Computed values

When ordered Zr$_{0.5}$Ti$_{0.5}$TaN$_{2}$ (Pmm2, orthorhombic) (under biaxial strain of -1% in the (001) plane) is calculated with r²SCAN, the density of states within about 0.2 eV of the Fermi level is 0.341 states/eV per atom, the energy relative to the unstrained cell is 4.699 meV/atom and the mean in-plane stress, positive in tension is -6.902 GPa.

When SeO$_{2}$ (C2/c, monoclinic) is calculated with r²SCAN+D3(BJ), the formation energy is -0.68 eV per atom. In the lab, SeO2 (P42/mbc) shows a formation enthalpy of -230.1 kJ/mol (298 K).

We ran mBEEF on Hf4Si2GeZn (P-6m2) and found that its formation energy is -0.30 eV per atom.

We ran OFR2 on AuAgPd2In (R3m) and found that its formation energy is -0.08 eV per atom.

We ran PBEsol+SOC on beta-FeB and found that its density of states within about 0.4 eV of the Fermi level is 0.809 states/eV per atom, its largest spin moment on one atom is 1.180 μB and its largest orbital moment on one atom, in size is 0.025 μB. When it is measured, the ordered moment is 1.1 μB (for Fe, 4 K, magnetisation).

When VSn$_{2}$Al$_{3}$Ca$_{3}$O$_{14}$ (P321, trigonal) is calculated with PET-OMAD-S+D3(BJ) (machine-learned potential), the volume is 12.0 Å³ per atom.

When HfTl$_{2}$Br$_{5}$I (I4mm, tetragonal) is calculated with HSE, the computed smallest direct gap is 3.693 eV and the median energy of the optical transitions is 7.002 eV.

When ordered Mg$_{1.5}$Zn$_{0.5}$SnO$_{3}$ (P4mm, tetragonal) (P = 3 GPa) is calculated with DD-r²SCANH, the computed smallest direct gap is 3.165 eV.

When C$_{10}$H$_{6}$Cl$_{2}$N$_{2}$S$_{2}$ (P$\bar{1}$, triclinic) (P = 1 GPa) is calculated with DD-RSH-CAM, the computed smallest direct gap is 4.624 eV.

We ran r²SCAN on Al$_{2}$TiLa$_{3}$O$_{9}$ (P$\bar{3}$m1, trigonal) and found that its density of states within about 0.4 eV of the Fermi level is 0.234 states/eV per atom, its spin polarisation near the Fermi level is 81.45 % and its largest spin moment on one atom is 0.705 μB.

We ran HSE12 on Ta2Nb2Ir5 (Immm) and found that its volume is 15.6 Å³ per atom.

We ran r²SCAN on Mo$_{2}$Y$_{2}$O$_{7}$ pyrochlore (under biaxial strain of +2% in the (001) plane, other dimensions fixed) and found that its density of states within about 0.4 eV of the Fermi level is 0.229 states/eV per atom, its spin polarisation near the Fermi level is 99.99 %, its largest spin moment on one atom is 1.776 μB, its energy relative to the unstrained cell is 13.06 meV/atom and its mean in-plane stress, positive in tension is 8.561 GPa.

We ran GGA-PBEsol on Fe4CoMn3B4 (Amm2) and found that its formation energy is -0.39 eV per atom.

When AuPdHf (I4mm, tetragonal) is calculated with PBEsol+SOC, the computed band gap is 0.00 eV.

When C16H4Br4N4 (P-1) (+3.6% biaxial strain in the (100) plane, other dimensions held) is calculated with rVV10 (remark: doubtful), the mean electron effective mass is 2.85 electron masses.

We ran AM05 on ordered Cd$_{0.25}$Mg$_{0.5}$Zn$_{0.25}$S (P3m1, trigonal) and found that its elastic constant C13 is 42.45 GPa, its elastic constant C33 is 100.9 GPa, its elastic constant C44 is 17.63 GPa, its Poisson's ratio (Hill average) is 0.349, its longitudinal speed of sound in a polycrystal is 5.160 km/s and its transverse speed of sound in a polycrystal is 2.485 km/s.

We ran r²SCAN on Cu2SnAs2 (I-42d) and found that its reflectance at 589 nm is 52.15 %, its refractive index at 589 nm is 4.818, its extinction coefficient at 589 nm is 2.534, its refractive index at 193 nm is 1.332 and its extinction coefficient at 193 nm is 2.483.

When MnCdS$_{2}$ (Cm, monoclinic) is calculated with GGA-PBEsol, the lattice constant a is 6.829 Å, the lattice constant b is 4.008 Å, the lattice constant c is 6.909 Å, the density is 4.305 g/cm³, the mean distance to the nearest neighbour is 2.391 Å and the β of the conventional cell is 109.2 °.

We ran SevenNet-l3i5 (machine-learned potential) on ordered Ta$_{0.8}$Nb$_{0.2}$Mo (P4/mmm, tetragonal) and found that its formation energy is -0.22 eV per atom.

We ran r²SCAN+rVV10 on Al$_{2}$InZr (P4/mmm, tetragonal) (remark: doubtful: it includes the strain energy of another functional's geometry) and found that its formation energy is -0.38 eV per atom.

We ran GAM on SnCrSrCdO$_{6}$ (F$\bar{4}$3m, cubic) and found that its formation energy is -1.46 eV per atom.

When SnCo$_{2}$Fe (P4/mmm, tetragonal) (under biaxial strain of +1.6% in the (001) plane, other dimensions fixed) is calculated with DFT-LDA, the net magnetic moment is 1.31 μB per atom. Experimentally, SnCo2Fe (Fm-3m) has a saturation moment per atom of 1.295 μB (film, 5 K, magnetometry).

When Ni$_{2}$Nb (P6$_{3}$/mmc, hexagonal) (under biaxial strain of -3% in the (0001) plane) is calculated with r²SCAN, the lattice constant a is 4.618 Å, the lattice constant c is 7.929 Å, the density is 9.538 g/cm³, the mean distance to the nearest neighbour is 2.447 Å, the shortest distance from Ni to its first shell of neighbours is 2.293 Å and the longest distance from Ni to its first shell of neighbours is 2.394 Å.

When ZnTe (R$\bar{3}$m, rhombohedral) is calculated with HSE06+D3(BJ) (remark: doubtful), the mean electron effective mass is 0.20 electron masses. In experiments on ZnTe (F-43m), the electron mass is 0.12 m_e (average weighted mass).